DFT results

BaCaSb (P4/nmm, tetragonal) by r2SCAN-L → electronic density of states near the Fermi level (within about 0.2 eV) 1.643 states/eV per atom
IrSn4 (P4/nbm), (100) surface, 9.5 Å film by HSE06 → computed band-gap energy 0.00 eV; vs observed: bulk IrSn4 (I41/acd): band gap = 0 eV (a metal, no gap)
ZrIrAs (P-62m, hexagonal), (10-10)-oriented surface, 11.4-Å-thick slab by PBEsol → electronic density of states near the Fermi level (within about 0.2 eV) 0.460 states/eV per atom
Ta2Nb5, (0001) thin film, ≈13-Å-thick layer, film plane {111} in the underlying cubic frame, outermost Ta exchanged for Ti by HSE06 → computed band-gap energy 0.00 eV